DFT results

At the r2SCAN+rVV10 level, In8GaBi6 (R-3) shows a nearest neighbours (In–Bi) of 3.08 Å and a nearest neighbours (Ga–Bi) of 3.15 Å.
At the r2SCAN meta-GGA level, Au2 Ca1 Mg2 (I4/mmm) shows a mean Bader basin volume (Ca) of 15.2 Å³, a mean Bader basin volume (Mg) of 7.2 Å³ and a mean Bader basin volume (Au) of 40.8 Å³.
According to r2SCAN meta-GGA, La4 Pd3 Rh1 (Pmm2) has an elastic constant (C11) of 99.1 GPa, an elastic constant (C12) of 61.1 GPa, an elastic constant (C13) of 54.1 GPa, an elastic constant (C22) of 90.6 GPa, an elastic constant (C23) of 71.7 GPa and an elastic constant (C33) of 95.0 GPa.
According to r2SCAN+U shifted to the HSE06 gap, Bi2MnFeO6 (P1) has a refractive index at 589 nm (at 64° from b) of 2.46, a refractive index at 589 nm (at 26° from b) of 2.57 and a refractive index at 589 nm (at 10° from a) of 2.62.
According to r2SCAN meta-GGA, ZrAg4Zn5 (P4/mmm) has a resistivity times mean free path along worst axis of 16.0 ×10⁻¹⁶ Ω m².
At the r2SCAN meta-GGA level, Ba3 O6 Ru1 (C2/m) shows a largest spin moment within a sphere of 1.07 μB.
According to r2SCAN meta-GGA, Hf2 Mg1 Mo1 (P4/mmm) has a permittivity at 633 nm (ε1) of 0.87 and a permittivity at 633 nm (ε2) of 20.
According to r2SCAN meta-GGA, Au1 Pt2 Sr8 (C2/m) has a formation energy of -0.54 eV/atom.
At the r2SCAN meta-GGA level, Sr2Rh12Si7 (P-6) shows a colour CIELAB (L*) of 79, a colour CIELAB (a*) of 0.00, a colour CIELAB (b*) of 2 and a colour CIELAB (C*) of 2.
At the r2SCAN+rVV10 level, C4H12N2O13Si6 (C2/c) shows a volume of 9.8 Å³/atom. When C4H12N2O13Si6 (C2/c) is measured, the volume is 10.09 Å³/atom (diffraction).
According to r2SCAN+rVV10, Ge4 Te9 (Pca2_1) has a volume of 35.8 Å³/atom.
According to r2SCAN meta-GGA, Au4 Cu3 Ni1 (Pmmm) has a reflectance (450 nm) of 56 %, a reflectance (550 nm) of 65 %, a reflectance (633 nm) of 71 % and a reflectance (650 nm) of 72 %.
At the r2SCAN meta-GGA level, Ag1 Pb1 Tb1 (P6_3mc) shows a permittivity at 633 nm (ε1) of 7.8 and a permittivity at 633 nm (ε2) of 31.
According to r2SCAN shifted to the HSE06 gap, La2 O4 Sr1 (Cmcm) has an onset of direct absorption at 1 per μm of 4.60 eV, a calculated onset above band gap of 0.55 eV, an onset of direct absorption at 10 per μm of 5.79 eV, a direct absorption at 589 nm of 0.00 per μm and an efficiency of an ideal solar cell 0.5 μm thick by direct absorption of 0.0 %.
At the r2SCAN meta-GGA level, Ga2 Hf1 Ni3 (P6_3/mmc) shows a colour CIELAB (L*) of 75, a colour CIELAB (a*) of 0.00, a colour CIELAB (b*) of 4 and a colour CIELAB (C*) of 4.
According to r2SCAN meta-GGA, Ge3 Nd1 Ni1 (Cmmm) has a mean interband ε2 from 800 to 2500 nm of 26.
According to HSE06 hybrid DFT, Cs1 F4 Fe1 (Pmma) has a calculated least direct gap of 4.89 eV.
At the r2SCAN meta-GGA level, Au6 Hf1 Nb2 (R-3m) shows an interband ε2 (0.5 eV) of 18, an interband ε2 (0.75 eV) of 29, an interband ε2 (1 eV) of 32, an interband ε2 (1.25 eV) of 46, an interband ε2 (1.5 eV) of 56 and an interband ε2 (2 eV) of 32.
At the r2SCAN+rVV10 level, In1 Sc1 Te3 Zn1 (Cmcm) shows a bulk over shear modulus of 2.07, a longitudinal sound speed of 2.91 km/s, a transverse sound speed of 1.58 km/s, a mean sound speed of 1.76 km/s, a Debye temperature of 171 K and a minimum lattice thermal conductivity of 0.36 W/(m K).
At the r2SCAN meta-GGA level, Pt1 Se4 Y6 (Cmcm) shows a calculated band gap with spin-orbit coupling of 0.00 eV.
According to r2SCAN meta-GGA, Ca3 Ge4 Pt4 (Immm) has a resistivity times mean free path along worst axis of 42.2 ×10⁻¹⁶ Ω m².
According to HSE06 hybrid DFT, Cr2 H9 Na3 (P-3m1) has a calculated band gap of 4.74 eV.
At the r2SCAN with spin–orbit coupling level, C8H6Br2HgN4 (P21/c) shows a valence spin splitting of 0.00 meV, a valence spin splitting coefficient α of 0.00 eV Å, a conduction spin splitting of 0.00 meV and a conduction spin splitting coefficient α of 0.00 eV Å.
At the r2SCAN+rVV10 level, Ir1 Mn2 S6 (P-1) shows a nearest neighbours (Mn–S) of 2.30 Å and a nearest neighbours (Ir–S) of 2.33 Å.
According to r2SCAN shifted to the HSE06 gap, AcMg2NbN4 (Pmn21) has a refractive index at 589 nm (along a) of 2.51, a refractive index at 589 nm (along b) of 2.45 and a refractive index at 589 nm (along c) of 2.46.
According to r2SCAN meta-GGA, Ti3CSe (Cmcm) has a states at the Fermi level of 0.43 per eV per atom.
According to r2SCAN meta-GGA, Ba3 F12 Sc2 (P4/mbm) has a mean Bader basin volume (Ba) of 22.8 Å³, a mean Bader basin volume (Sc) of 8.1 Å³ and a mean Bader basin volume (F) of 13.7 Å³.
According to r2SCAN meta-GGA, As1 Ca1 P1 (C2) has a shear modulus of 33.4 GPa, a Young's modulus of 80.4 GPa, a Poisson ratio of 0.20, a density of 3.53 g/cm³, a hydrostatic bulk modulus of 41.8 GPa and a universal anisotropy index of 0.47.
According to r2SCAN meta-GGA, La2 Pb1 Zn5 (Cmcm) (remark: metallic, and in good metals electrons carry most of the heat) has a bulk over shear modulus of 1.64, a longitudinal sound speed of 4.02 km/s, a transverse sound speed of 2.33 km/s, a mean sound speed of 2.59 km/s, a Debye temperature of 275 K and a minimum lattice thermal conductivity of 0.62 W/(m K).
At the HSE06 hybrid DFT level, BaBiGaO4 (P21/m) shows a calculated least direct gap of 4.15 eV, a calculated band gap with spin-orbit coupling of 3.98 eV and a calculated least direct gap with spin-orbit coupling of 4.01 eV.
According to r2SCAN meta-GGA, Ga4 La2 Sr1 (Immm) has a shear modulus of 30.0 GPa, a Young's modulus of 75.1 GPa, a Poisson ratio of 0.25, a density of 5.66 g/cm³, a hydrostatic bulk modulus of 50.1 GPa and a universal anisotropy index of 0.25.
At the r2SCAN meta-GGA level, Nb1 Ni9 Si2 (P4/mmm) shows a states at the Fermi level of 0.33 per eV per atom.